First-principles data

DFT (r2SCAN) run on monoclinic Ca3Ga4Ge2 (C2/m, #12) finished: bulk modulus K = 55 GPa
DFT (r2SCAN) run on Ba2AgTaO6 (Fm-3m) finished: bulk modulus K = 138 GPa
DFT (r2SCAN) run on monoclinic La2NiAg2 (C2/m, #12) finished: bulk modulus K = 59 GPa
DFT (r2SCAN) run on cubic PdRh5Te8 (F-43m, #216) finished: bulk modulus K = 96 GPa
DFT (r2SCAN) run on RhPd2Bi4 (C2/m) finished: bulk modulus K = 83 GPa
DFT (r2SCAN) run on monoclinic CsMgCl3·6H2O (C2/c, #15) finished: bulk modulus K = 18 GPa
DFT (r2SCAN) run on tetragonal Ag8In (I4/mmm, #139) finished: bulk modulus K = 99 GPa
DFT (r2SCAN) run on tetragonal BaRhIrSn2 (P4/nmm, #129) finished: bulk modulus K = 99 GPa
DFT (r2SCAN) run on Ca2MgIn (P4/mmm) finished: bulk modulus K = 33 GPa
DFT (r2SCAN) run on YSc12Al3 (P4/mmm) finished: bulk modulus K = 60 GPa
DFT (r2SCAN) run on tetragonal Hf2FeCoRh2Al2 (P-4m2, #115) finished: bulk modulus K = 191 GPa
DFT (r2SCAN) run on hexagonal elpasolite Cs2NaAlF6 finished: bulk modulus K = 41 GPa
DFT (r2SCAN) run on orthorhombic ScFeAl (Amm2, #38) finished: bulk modulus K = 103 GPa
DFT (r2SCAN) run on cubic Y4Ru3 (I-43m, #217) finished: bulk modulus K = 99 GPa
DFT (r2SCAN) run on Ti2PtCu2AuZn2 (P-4m2) finished: bulk modulus K = 160 GPa
DFT (r2SCAN) run on tetragonal CaFeSi (P4/nmm, #129) finished: bulk modulus K = 63 GPa
DFT (r2SCAN) run on rhombohedral Ti(SO4)2 (R3, #146) finished: bulk modulus K = 47 GPa
DFT (r2SCAN) run on Hf2Ge (I4/mcm) finished: bulk modulus K = 142 GPa
r²SCAN+rVV10 run on trigonal Cu2PdTe6 (P-31m, #162) finished: bulk modulus K = 72 GPa
r²SCAN+rVV10 run on rhombohedral In2Se3 (R-3, #148) finished: bulk modulus K = 49 GPa [expt.: In2Se3 (beta' (monoclinic, layered), C2/m): bulk modulus 41.7 GPa (powder, synchrotron XRD in diamond anvil cell)]
r²SCAN+rVV10 run on orthorhombic BaAu2As4 (Fddd, #70) finished: bulk modulus K = 45 GPa
r²SCAN+rVV10 run on triclinic Rb2TiSe2S (P-1, #2) finished: bulk modulus K = 18 GPa
r²SCAN+rVV10 run on 6H-CdI2 (P-3m1) finished: bulk modulus K = 19 GPa [expt.: CdI2 (phase not stated): bulk modulus 17.4 GPa]
DFT (r2SCAN) run on trigonal VMo2NiP4 (P-3m1, #164) finished: bulk modulus K = 177 GPa